DFT results

* InTiPt6 [P4/mmm, No. 123]: r2SCAN+SOC volume 15.6 Å³ per atom
* NaGaTe2 [I4/mcm]: PET-OMAD-S (machine-learned potential) volume 27.4 Å³ per atom
* LaAg2Au2In [Imm2, No. 44]: DFT-PBEsol volume 20.5 Å³ per atom
* GaIn4N5 [I-4m2]: DFT-PBEsol volume 14.6 Å³ per atom
* CoNiCuAl2 [P3m1, No. 156]: LAK volume 13.4 Å³ per atom
* CsRhSe2 [R-3m, No. 166]: revTPSS volume 25.3 Å³ per atom
* MgZn3O4 [P-43m]: DFT (r2SCAN) volume 11.8 Å³ per atom
* TiAu2Al [Fm-3m, No. 225]: DFT (r2SCAN) volume 16.5 Å³ per atom
* TiAl3-type TaPd3, (001)-plane biaxial strain: -1.5%: EAM (force field) (remark: doubtful: it relaxed to a cell whose proportions differ from the given one's by over 8%) volume 15.6 Å³ per atom; vs measured: unstrained TaPd3 (I4/mmm): volume 15.01 Å³/atom (diffraction)
* Ca2ScWO6 [C2/m, No. 12]: HSE12+SOC volume 12.1 Å³ per atom
* HgPbS2 [P-4m2, No. 115], at a pressure of 1.5 GPa: N12 volume 29.2 Å³ per atom
* Ta2Ti3Mn [R-3m, No. 166]: r2SCAN+rVV10 volume 15.8 Å³ per atom
* CuInGe2O6 [R3, No. 146]: SG4 volume 10.2 Å³ per atom
* GaB2P2Sb [P3m1, No. 156], at a pressure of 10 GPa: SevenNet-l3i5 (machine-learned potential) volume 15.1 Å³ per atom
* IrCuAl3 [I4mm, No. 107]: mBEEF volume 13.7 Å³ per atom
* 2H-SiC [P63mc, No. 186], (11-20)-plane biaxial strain: +0.75%: GFN1-xTB (tight binding) volume 11.4 Å³ per atom; vs measured: unstrained SiC (P63mc): volume 10.34 Å³/atom (diffraction)